At the r²SCAN level, CsRbO2 (space group C2/c) (on the lattice of CsKO2) shows a theoretical smallest direct gap of 2.704 eV. According to r²SCAN, Sr3HfGeO7 (space group I4mm, #107) has a theoretical smallest direct gap of 3.800 eV. According to HSE, Ba5BiAsO2 (space group Cm, #8) (cell parameters taken from Ba5BiSbO2) has a theoretical smallest direct gap of 1.656 eV. At the HISS level, NaCaTlGe (space group F-43m) (remark: doubtful: the gap is so narrow that the bands may be crossed or inverted) shows a theoretical smallest direct gap of 0.177 eV. At the evGW0@r²SCAN level, SrCF (space group C2/m, #12) shows a theoretical smallest direct gap of 6.851 eV. According to HSE12s, WSBr4 (space group P-1, #2) (cell parameters taken from WSCl4) has a theoretical smallest direct gap of 2.053 eV and a median energy of the optical transitions of 4.464 eV. At the evGW0@r²SCAN level, Ag2HgSiS4 (space group Pmn21, #31) shows a theoretical smallest direct gap of 1.686 eV and a median energy of the optical transitions of 6.540 eV. In experiments on unstrained ZrO2 (monoclinic, P21/c), the smallest direct gap is 5.3 eV (electron energy loss spectroscopy). At the evGW@r²SCAN level, monoclinic ZrO2 (space group P21/c, #14) (+1.5% shear deformation between [010] and [100]) shows a theoretical smallest direct gap of 5.918 eV. According to r²SCAN, CsSnI3 (space group Cmcm, #63) has a theoretical smallest direct gap of 2.051 eV. According to SCAN, LiAs3O8 (space group C2/m, #12) has a theoretical smallest direct gap of 1.855 eV. According to LDA, NiGeO2 (space group P1, #1) (remark: doubtful: the gap is so narrow that the bands may be crossed or inverted) has a theoretical smallest direct gap of 0.244 eV. According to HSE, GaSe2 (space group P1, #1) has a theoretical smallest direct gap of 1.568 eV, a shear modulus (Hill average) of 12.61 GPa, a Young's modulus (Hill average) of 31.29 GPa, a Poisson's ratio (Hill average) of 0.240, a longitudinal speed of sound in a polycrystal of 2.801 km/s and a transverse speed of sound in a polycrystal of 1.638 km/s. At the LDA level, C2H2N2O (space group Pnma, #62) shows a theoretical smallest direct gap of 3.497 eV. At the HSE06+D3 level, C4F6 (space group R-3m, #166) (biaxial ε∥ = +3%, (0001) plane) shows a theoretical smallest direct gap of 7.753 eV, an energy relative to the unstrained cell of -0.455 meV/atom and a mean in-plane stress, positive in tension of 0.430 GPa. According to HSE06+D3(BJ), Mo3SSe5 (space group Cm, #8) (biaxial ε∥ = -1.5%, (001) plane) has a theoretical smallest direct gap of 1.986 eV. At the GGA-PBEsol level, KGaBr6 (space group P1, #1) shows a theoretical smallest direct gap of 2.240 eV. In the lab, AgAlSe2 (chalcopyrite, I-42d) shows a band gap of 2.55 eV. At the HSE level, AgAlSe2 (space group P-4m2, #115) shows a theoretical smallest direct gap of 1.829 eV and a median energy of the optical transitions of 6.655 eV. At the WC level, ordered Hf0.25Zr0.75O2 (space group P1, #1) shows a theoretical smallest direct gap of 3.978 eV. At the LAK level, LaSn2BiO6 (space group R-3, #148) ([11-20] axis strained uniaxially by +1.5%) shows a theoretical smallest direct gap of 1.761 eV. At the HSE06+D3 level, CISb (space group Pmmn, #59) shows a theoretical smallest direct gap of 2.648 eV and a hole mass (harmonic mean over directions) of 1.145 m_e. At the GLLB-SC level, an isolated sheet of In2Si2P3Br3 shows a theoretical smallest direct gap of 2.831 eV. At the HSE level, Ge3Cl2Br4 (space group P-3m1, #164) ((0001) plane strained biaxially by +3.6%, remaining dimensions unchanged) shows a theoretical smallest direct gap of 3.232 eV. At the HSE level, alpha-Y2Si2O7 ([001] axis strained uniaxially by +1%) shows a theoretical smallest direct gap of 6.682 eV. According to evGW@r²SCAN, Mg2Zn4Se5Te (space group Cm, #8) (biaxial ε∥ = -1%, (100) plane) has a theoretical smallest direct gap of 2.778 eV. According to GGA-PBEsol, TiSi2C3 (space group Cmc21, #36) has a theoretical smallest direct gap of 1.567 eV. At the HSE06+D3(BJ) level, Sc2Sb2S3Te3 (space group P2/m, #10) shows a theoretical smallest direct gap of 1.011 eV. According to TASK, C2H5Cl (space group P21/c) (at 2 GPa) has a theoretical smallest direct gap of 6.905 eV. According to LDA, Ba2ZnO3 (space group P-3m1, #164) has a theoretical smallest direct gap of 2.238 eV. At the GGA-PBEsol level, Zr2Pt2GaBi (space group I-42d, #122) (biaxial ε∥ = +1%, (110) plane) shows a theoretical smallest direct gap of 0.861 eV. According to HSE06+D3, ordered BBr1.5I1.5 (space group P-6, #174) (under an applied pressure of 1 GPa) has a theoretical smallest direct gap of 3.702 eV. In the lab, P (black phosphorus (orthorhombic), Cmce) at ambient pressure shows a band gap of 0.33 eV (4.4 K, scanning tunneling spectroscopy). According to DD-r²SCANH, P (space group R-3m, #166) (under an applied pressure of 6 GPa) has a theoretical smallest direct gap of 1.749 eV. When unstrained SnBr2 (Pnma) is measured, the band gap is 3.4 eV. At the MS1 level, SnBr2 (space group Pnma, #62) ([001] axis strained uniaxially by -3%) shows a theoretical smallest direct gap of 2.711 eV.